Simulation summary

[B3LYP] B20 MnSi (P213): μ_spin(Mn) = 3.16 μ_B; vs experimental value: ordered moment 0.4 μB (B20, for Mn, approximate, low-temperature helical phase)
[r2SCAN+D4, Reuss's bound, as under hydrostatic pressure] Cs2W3O12Te (P63, hexagonal): bulk modulus = 49 GPa
[vdW-DF3-opt2] β-CdTeO3 (Pnma): volume = 14.9 Å^3/atom; vs experimental value: volume 14.95 Å³/atom (293 K, diffraction)
[rev-vdW-DF2] face-centered cubic Pb: bulk modulus = 43 GPa; vs experimental value: bulk modulus 43 GPa (298 K, isothermal)
[LAK] xenotime YPO4 (I41/amd, tetragonal): formation energy per atom = -3.31 eV atom⁻¹
[BLYP] rock-salt RbI (Fm-3m, cubic): formation energy per atom = -1.60 eV atom⁻¹; vs experimental value: formation enthalpy -328 kJ/mol (298 K)
[optB86b-vdW] V3LiO8 (P21/m, monoclinic): cell length a = 6.661 Å, lattice parameter b = 3.558 Å, c-axis lattice parameter = 11.750 Å, β angle = 104.49 deg
[GGA-PBE] Zr2La2O7 (Fd-3m, cubic): volume = 14.6 Å^3/atom; vs experimental value: volume 14.26 Å³/atom (diffraction)
[revTPSS] Na (Im-3m): volume = 37.4 Å^3/atom; vs experimental value: volume 37.98 Å³/atom (78 K, diffraction)
[B3LYP] Bi3FeMo2O12 (C2/c): computed minimum direct energy gap = 3.84 eV
[vdW-DF-cx] cubic Laves phase Al2Lu (Fd-3m, cubic): formation energy per atom = -0.50 eV atom⁻¹
[vdW-DF3-opt2] α-GaTe: volume = 30.3 Å^3/atom; vs experimental value: volume 29.94 Å³/atom (diffraction)
[SCAN] rhodochrosite (MnCO3): volume = 10.1 Å^3/atom; vs experimental value: volume 10.29 Å³/atom (295 K, diffraction)
[HSE06+D3] 2H-ZnS: optical permittivity ε_opt = 5.11; vs experimental value: ZnS (phase not stated): electronic permittivity 5.07 (300 K)
[r2SCAN-L] AgCs2F4 (Cmce, orthorhombic): formation energy per atom = -2.24 eV atom⁻¹
[HSE06+D3] rock-salt SrO (Fm-3m): bulk modulus = 102 GPa; vs experimental value: bulk modulus 89.26 GPa (rock salt, single crystal, 298 K, isothermal, ultrasonic pulse)
[DD-RSH-CAM] B4C (Cm, monoclinic), on the r2SCAN structure: computed minimum direct energy gap = 4.37 eV; vs experimental value: B4C (icosahedral, R-3m): band gap 2.0 eV
[DFT-LDA] CeTe3 (Cmcm, orthorhombic): μ_spin(Ce) = 0.52 μ_B
[GGA-PBE] 8H hexagonal perovskite Ta3Ba4LiO12: cell length a = 5.839 Å, c-axis lattice parameter = 19.293 Å; vs experimental value: a = 5.802, c = 19.085 Å (diffraction)
[OFR2] GaZrPd2 (Fm-3m, cubic): volume = 16.3 Å^3/atom
[GGA-PBE] MnBiO3 (C2/c, monoclinic): μ_spin(Mn) = 3.38 μ_B; vs experimental value: MnBiO3 (monoclinic perovskite, C2): ordered moment 3.2 μB (for Mn, 20 K, neutron powder diffraction)
[PBE0] ScSI (Pmmn, orthorhombic), on the r2SCAN+rVV10 structure: computed minimum direct energy gap = 3.43 eV
[AM05] Li6Rb5B11O22 (C2, monoclinic): computed minimum direct energy gap = 4.65 eV
[HSE] orthorhombic ScPrO3: cell length a = 5.805 Å, lattice parameter b = 8.041 Å, c-axis lattice parameter = 5.606 Å; vs experimental value: a = 5.78, b = 8.024, c = 5.607 Å (orthorhombic perovskite, Pnma setting, powder X-ray diffraction, on the paper's own axes)
[revTPSS] tetragonal FeTe (P4/nmm): cell length a = 3.557 Å, c-axis lattice parameter = 6.718 Å; vs experimental value: a = 3.822, c = 6.281 Å (tetragonal, polycrystal, 300 K, XRD Rietveld refinement)
[vdW-DF3-opt2] alpha-Al2O3 (R-3c): longitudinal wave velocity vl = 10.7 km s⁻¹, transverse sound velocity = 6.27 km s⁻¹, Debye characteristic temperature = 1007 K; vs experimental value: longitudinal speed of sound 10.7 km/s (ceramic, elastic shock wave velocity, density 3.92 g/cm3), transverse speed of sound 6.37 km/s (at room temperature, by ultrasonic interferometry, on a polycrystal), Debye temperature 1026 K (corundum, 298 K, from elastic constants, from room-temperature elastic data)
[vdW-DF3-opt2] spinel Cr2ZnSe4: μ_spin(Cr) = 2.80 μ_B; vs experimental value: ordered moment 3 μB (for Cr, 4.2 K)
[r2SCAN+D4] Ga3Ce3Ge2O10S3 (P-62c, hexagonal): formation energy per atom = -2.40 eV atom⁻¹
[mBJ] MnCu6La4S10 (P-1, triclinic), on the r2SCAN structure: computed minimum direct energy gap = 1.66 eV
[rev-vdW-DF2] CsSCN (Pnma): elastic constant C33 = 30.6 GPa, elastic constant C44 = 2.7 GPa, elastic constant C66 = 3.7 GPa
[r²SCAN] CdP4 (P21/c, monoclinic): volume = 20.6 Å^3/atom; vs experimental value: volume 20.67 Å³/atom (diffraction)
[QSGW] zinc-blende BeS (F-43m), on the r2SCAN structure: computed energy gap = 5.40 eV; vs experimental value: band gap 5.5 eV